Calculated properties

Pd<sub>3</sub>AuSn<sub>6</sub> (R-3m) was studied in r2SCAN, where its computed energy band gap equals 0.0 eV.

ordered Mg<sub>0.5</sub>Zn<sub>0.5</sub>LaSn (Immm) was studied in vdW-DF-C09, where its volume equals 27 Å³ per atom.

When GeTe (rhombohedral, R3m) is measured, the Poisson's ratio is 0.25 (ceramic, 300 K, derived from ultrasonic sound velocities). GeTe (P21) was studied in MACE-MPA-0+D3(BJ) (machine-learned potential), where its Poisson's ratio (Voigt–Reuss–Hill average) equals 0.271.

The (10-10) surface plane of MgSc<sub>2</sub>Hf (R-3m) (4.6 Å thin film) was studied in HSE12, where its E<sub>vac</sub> − E<sub>F</sub> equals 3.6 eV.